DFT results

1. ordered Mg0.5Cd0.5Sc4Zr in I4/mmm: HISS calculated band gap 0.0 eV
2. ordered HfSe1.5Te0.5 in P3m1, uniaxial strain ∥ [1-100]: -1.5%: HSE06+D3(BJ) calculated band gap 0.0 eV
3. NaMg2AlS4 in I-42m, -1.2% (100) biaxial strain: HSE06 hybrid DFT calculated band gap 4.5 eV
4. In3PS3 in Cm: M06-SX calculated band gap 1.7 eV
5. ordered LaOBr0.5I0.5 in P4mm: rev-vdW-DF2 calculated band gap 3.3 eV
6. Bi2O2Te in I4/mmm, -0.8% biaxial strain in the (110) plane: PBEsol+D3 calculated band gap 0.0 eV
7. MoP in I41md: r2SCAN meta-GGA calculated band gap 0.0 eV [observed: MoP (P-6m2): band gap 0 eV (a metal, no gap)]
8. K2SrSnS4 in I-42m: GW (G0W0@LDA) calculated band gap 3.8 eV
9. Nb2Pd3 in Immm, uniaxial strain ∥ [010]: -1.5%: HSE06 hybrid DFT calculated band gap 0.0 eV
10. ordered CdS0.25Se0.75 in Pm, -0.8% (001) biaxial strain: HSE06 hybrid DFT calculated band gap 1.6 eV
11. Ba2Au3 in R-3m: DFT-LDA calculated band gap 0.0 eV
12. Al4SeS3Cl4 in P3m1: B3LYP calculated band gap 5.4 eV
13. Pb2BiNbO6 in R3, same cell size and shape as Sn2BiNbO6: HSE06 hybrid DFT calculated band gap 3.1 eV
14. zinc aluminum selenide in I-4: WC calculated band gap 2.1 eV [observed: band gap 3.52 eV (13 K, optical energy gap)]
15. Sc2NiAl in P4/mmm, same cell size and shape as Sc2NiIn: HSE06 hybrid DFT calculated band gap 0.0 eV
16. potassium calcium bromide in Cmcm, -1.5% (001) biaxial strain: rSCAN calculated band gap 5.1 eV
17. AlPS3Se in P1, +1.6% (001) biaxial strain: r2SCAN meta-GGA calculated band gap 2.4 eV
18. CaGe2Al2 in P4/nmm: HSE06 hybrid DFT calculated band gap 0.0 eV
19. InGa6P5As2 in R3m: HSE06 hybrid DFT calculated band gap 1.3 eV
20. HfCoNiSi2 in I-4m2: HSE12 calculated band gap 0.0 eV
21. Rb2Sc2F4Br3Cl in I4mm: DD-RSH-CAM calculated band gap 7.8 eV
22. LaS2 in C2/m: DD-RSH-CAM calculated band gap 3.0 eV
23. Zr2AuP in Amm2: HSE06 hybrid DFT calculated band gap 0.0 eV
24. BaCaCuAl in R3m: r²SCAN+rVV10 calculated band gap 0.0 eV